Calculated properties

r²SCAN gives alpha-cristobalite SiO2 (P41212) a mean atomic volume of 14.3 Å³/atom. In the lab, it shows a volume of 14.27 Å³/atom (296 K, diffraction).

optB86b-vdW gives Ga8ScSr (#12) (remark: doubtful) a DOS near EF (about ±0.2 eV) of 0.405 states/eV per atom.